Simulation summary

| Compound | Symmetry | System | Theory | Magnetic moment per atom [μ_B/atom] | expt. |
|---|---|---|---|---|---|
| Au4 Co4 W1 | Cm, monoclinic | on the lattice of WCo4Rh4 | r²SCAN | 0.68 | - |
| Ti3VO8 | Immm | - | MS-PBEl | 0.08 | - |
| Co1 Fe3 Ni4 | P4/mmm, tetragonal | +4.5% shear strain between [100] and [001] | AM05 | 1.48 | - |
| Co3 Ni1 Pd2 Pt2 | I-4m2, tetragonal | -1.5% biaxial strain in the (100) plane | HSE06 | 1.13 | - |
| CrTiSiC3 | P3m1 | - | HSE06 | 0.33 | - |
| SrCr4Se8 | R-3m | spins ferromagnetic | HSE06 | 0.81 | - |
| quaternary Heusler CrFeCoGe | - | -1.6% biaxial strain in the (001) plane | HSE12s | 1.45 | unstrained CrFeCoGe (F-43m): saturation moment per atom 0.75 μB (polycrystal, 5 K, M(H) in a PPMS) |
| Mo3 S8 V1 | P-6m2, hexagonal | at 1.5 GPa | r²SCAN+rVV10 | 0.08 | - |
| inverse trirutile WV2O6 | - | +1.5% uniaxial strain along [100] | PBEsol | 0.38 | - |
| Co7 Fe1 | P-6m2, hexagonal | - | LDA | 1.69 | - |
| FeIr6Cu | P4/mmm | - | LDA | 0.00 | - |
| Sc3Co2Ga | P4/mmm | spins ferromagnetic | BEEF-vdW | 0.13 | - |
| Rb2CuNiCl6 | P-3m1 | +1% biaxial strain in the (0001) plane | MGGAC | 0.30 | - |
| V2Zr2S5Se3 | Pm | - | rev-vdW-DF2 | 0.17 | - |
| L12 Fe3Ga | Pm-3m | -1.5% uniaxial strain along [111] | PBEsol | 1.70 | - |
| Au3 Cu1 Re1 | C2/c, monoclinic | -3% biaxial strain in the (100) plane, other dimensions held | r²SCAN | 0.41 | - |
| Cu3 Ti2 | P4/nmm, tetragonal | +2.25% shear strain between [100] and [001] | r²SCAN | 0.08 | - |
| Au4Mn2Li3 | C2/m | - | HSE06 | 1.03 | - |
| Ni2ZrSnO6 | R3 | spins alternating (0001) planes | PBEsol | 0.00 | - |
| Co4 Ir3 Rh1 | P4mm, tetragonal | - | r²SCAN | 1.14 | - |
| Ba3 Fe2 O9 Sr1 | P-3m1, trigonal | - | HSE06 | 0.00 | - |
| Co2 Pt5 Sn1 | I4/mmm, tetragonal | on the lattice of Ni5Co2Sn | MS-B86bl | 0.50 | - |
| SrCuMnGe2 | I-4m2 | - | PBEsol | 0.67 | - |
| Mn2AlB2 MAB phase | Cmmm, orthorhombic | -2.4% biaxial strain in the (100) plane | PBEsol | 0.10 | - |
| Cr1 F6 Tl1 | R-3, rhombohedral | +1.5% biaxial strain in the (0001) plane, other dimensions held | HSE06 | 0.38 | - |
| Fe1 In3 Ir4 | P4/mmm, tetragonal | - | r²SCAN | 0.55 | - |
| L12 VPd3 | - | spins up-up-down-down | r²SCAN | 0.00 | - |
| Co2InAg3Al4 | Amm2 | - | r²SCAN | 0.13 | - |
| Fe1 Ir4 La2 Sn3 | P-4m2, tetragonal | on the lattice of La2FeIr4Ge3 | r²SCAN | 0.27 | - |
| Co2 Fe5 Ni1 | Cmm2, orthorhombic | - | PBEsol | 2.00 | - |
| Cu5Fe | Cmmm | - | HSE12s | 0.60 | - |
| Al2 Mg2 Mn1 S6 | C2/m, monoclinic | - | r²SCAN | 0.45 | - |